Simulation summary

[DFT-PBEsol] B2 TiRu (Pm-3m): V/N = 14 A^3/atom; vs measured: volume = 14.47 Å³/atom (diffraction)